Calculated properties

Within BEEF-vdW, TaTe2 in R-3m is found to have a density of states within about 0.2 eV of the Fermi level of 0.650 states/eV per atom. Heusler FeCo2In in Fm-3m, no. 225 was studied in BEEF-vdW, where its elastic constant C12 equals 125.8 GPa, its elastic constant C44 equals 88.08 GPa, its largest spin moment on one atom equals 2.846 μB, its Poisson's ratio (Hill average) equals 0.319, its longitudinal speed of sound in a polycrystal equals 5.119 km/s and its transverse speed of sound in a polycrystal equals 2.638 km/s. NiAu6 in R-3m, no. 166 was studied in EAM (force field) (remark: without LO-TO splitting), where its highest zone-center phonon frequency equals 139 cm⁻¹. C2H12Ga2N2 in P21/c, no. 14 (under +0.75% shear between [001] and [010]) was studied in r²SCAN+D3(BJ), where its mean electron effective mass equals 1.02 electron masses. Within rVV10, Ta2PtNiCu2Al2 in P-4m2, no. 115 is found to have a density of states within about 0.2 eV of the Fermi level of 0.461 states/eV per atom. Within r²SCAN+D3(BJ), VNb2WSe8 in Pmm2, no. 25 is found to have a volume of 21.4 Å³ per atom. Within GW (G0W0@r²SCAN), K4Cu2PSb in Amm2, no. 38 is found to have a theoretical band gap of 1.92 eV. boron trisulfide in P3121, no. 152 was studied in MACE-MPA-0+D3(BJ) (machine-learned potential), where its lowest optical phonon at the zone centre (negative if imaginary) equals 51.20 cm⁻¹. RhNiPd4 in Amm2, no. 38 was studied in DFT-r2SCAN, where its net magnetic moment equals 0.65 μB per atom. Within DFT-r2SCAN, spinel zinc gallium oxide in Fd-3m, no. 227 (+1.6% strain along [001], no Poisson relaxation) (remark: doubtful) is found to have a hole mass (harmonic mean over directions) of 1.603 m_e. Mg2ScPd3 in P4/mmm, no. 123 was studied in DFT-HSE06 (remark: doubtful: it includes the strain energy of another functional's geometry), where its formation energy equals -0.94 eV per atom. Cs4MgCdSn2 in C2/m, no. 12 (33% unlike-species pairs, C2/m ordering) was studied in DFT-PBEsol, where its volume equals 44.8 Å³ per atom. Within HSE06+D3, carbon diselenide in P42/mnm, no. 136 (under +0.75% shear between [110] and [001]) is found to have a theoretical smallest direct gap of 3.264 eV, an energy relative to the unstrained cell of -0.144 meV/atom and a shear stress of 0.010 GPa. Within DFT-r2SCAN, TiV5 in Cmmm, no. 65 is found to have a lowest optical phonon at the zone centre (negative if imaginary) of 95.46 cm⁻¹. Within RPA@r²SCAN, A15 Cr3Pt in Pm-3n is found to have a formation energy of -0.07 eV per atom. Sr3Cu2Zn2As4 in P-3m1, no. 164 was studied in DFT-r2SCAN, where its lattice constant a equals 4.240 Å, its lattice constant c equals 15.83 Å, its density equals 5.529 g/cm³, its mean distance to the nearest neighbour equals 2.684 Å, its shortest distance from Zn to its first shell of neighbours equals 2.549 Å and its longest distance from Zn to its first shell of neighbours equals 2.589 Å. TiPd2Cu4 in C2/m, no. 12 was studied in DFT-PBEsol, where its volume equals 12.9 Å³ per atom. Mg3Zn2S2Te3 in Imm2, no. 44 was studied in r²SCAN+SOC (remark: doubtful: it includes the strain energy of another functional's geometry), where its formation energy equals -1.00 eV per atom. Mg2Lu3In in Cmmm, no. 65 was studied in DFT-r2SCAN, where its density of states within about 0.2 eV of the Fermi level equals 0.698 states/eV per atom. Within DFT-r2SCAN, Ce2Li2O2TeS in Imma, no. 74 is found to have a largest spin moment on one atom of 0.963 μB. Zr4Si2CN in P-3m1, no. 164 was studied in MS1, where its volume equals 15.8 Å³ per atom. Within DFT-HSE06, Cs2SnBrI3 in I4mm, no. 107 is found to have a lattice constant a of 6.223 Å, a lattice constant c of 18.84 Å, a density of 3.846 g/cm³ and a mean distance to the nearest neighbour of 3.230 Å. NaCuIn2Se4 in Ama2, no. 40 was studied in SevenNet-0+D3(BJ) (machine-learned potential), where its formation energy equals -0.52 eV per atom. Within M08-SO, cubic barium metatitanate in Pm-3m, no. 221 is found to have a median energy of the optical transitions of 11.93 eV. Ti2NbN3 in Immm, no. 71 (-2% biaxial strain parallel to (010)) was studied in DFT-PBEsol, where its volume equals 9.4 Å³ per atom. Within DFT-r2SCAN, AlPS2Se2 in P1, no. 1 is found to have a bulk modulus of 24 GPa. Li3InSc8Ni4 in I4/mmm was studied in DFT-r2SCAN, where its volume equals 18.9 Å³ per atom. In the lab, Ca3SiO (Pnma) shows a band gap of 0.87 eV (powder, diffuse reflectance). Within vdW-DF2, orthorhombic antiperovskite Ca3SiO in Pnma, no. 62 is found to have a theoretical smallest direct gap of 0.435 eV. As measured, Ca3GeO (Imma) has an optical gap of 0.8 eV (from a Tauc plot for a direct gap, at room temperature, by diffuse reflectance, on a pressed powder). Within r²SCAN+D3(BJ)-ATM, Ca3GeO in Imma (+2% uniaxial strain along [100]) is found to have a theoretical smallest direct gap of 0.298 eV. Rb3CoH6 in Fm-3m, no. 225 ((111) plane strained biaxially by +2.4%, remaining dimensions unchanged) was studied in DFT-HSE06, where its mean distance to the nearest neighbour equals 1.989 Å, its shortest distance from H to its first shell of neighbours equals 1.574 Å and its longest distance from H to its first shell of neighbours equals 1.574 Å. MgTi2N in C2/m, no. 12 was studied in DFT-PBEsol, where its density of states within about 0.2 eV of the Fermi level equals 0.715 states/eV per atom and its mean Fermi velocity equals 2.485 10⁵ m/s. Within MACE-MPA-0 (machine-learned potential), cubic perovskite cesium trifluorozincate is found to have a volume of 15.8 Å³ per atom.